{"compound": "MoRu", "space_group": "Pmma", "method": "HSE12s", "volume per atom [A^3/atom]": 14.2}
{"compound": "Si (silicon)", "method": "Tersoff (force field)", "volume per atom [A^3/atom]": 20.0, "measured": "volume = 20.02 Å³/atom (300 K, diffraction)"}